DFT results

- KRb₅Au₂Br₄ (C2/m): PET-MAD-S 1.6 (machine-learned potential) average volume per atom 41 A^3/atom
- Y₂ScZn₆Al₆ (Fmmm): HSE06 average volume per atom 18 A^3/atom
- monoclinic barium bismuth oxide (C2/m), (001) biaxial strain, ε = -1.5%: PBEsol average volume per atom 16 A^3/atom; vs expt.: unstrained BaBiO3 (C2/m): volume 16.51 Å³/atom (diffraction)
- Sb₂Se₂Te (R3m): r2SCAN+D3(BJ) average volume per atom 29 A^3/atom; vs expt.: volume 28.79 Å³/atom (diffraction)